First-principles data

We ran DFT-HSE06 on Pb3Ta2O8 (R-3m) (on the lattice of Ba3Ta2O8) and found that its computed energy band gap is 4.33 eV.
We ran DFT-HSE06 on S4SeSn (P2/m) (at a pressure of 8 GPa) and found that its computed energy band gap is 1.29 eV.
We ran DFT-HSE06 on HfN4VZr2 (Pmmm) and found that its computed energy band gap is 0.00 eV.
When β-GaS (P6_3/mmc) (+2.25% axial strain along [0001] at fixed cross-section) is calculated with DD-r2SCANH, the computed energy band gap is 2.94 eV. In the lab, unstrained GaS (2H beta layered hexagonal, P63/mmc) shows a band gap of 2.58 eV (300 K, optical absorption).